Simulation summary

HfScAuGa (space group F-43m) by PBE -> density of states within about 0.2 eV of the Fermi energy 1.266 states/eV per atom, average vF 2.060 10⁵ m/s
SnHgS2 (space group R-3m) by PBEsol -> ΔEf -0.26 eV per atom
Sr2BiTaO6 (space group No. 38) by r2SCAN+rVV10 -> calculated electronic band gap 3.39 eV
MnNi (space group No. 187) by r2SCAN (remark: not the ground state; doubtful) -> cell volume per atom 10.4 Å3/atom [experiment: MnNi (P4/mmm): volume = 11.89 Å³/atom (diffraction)]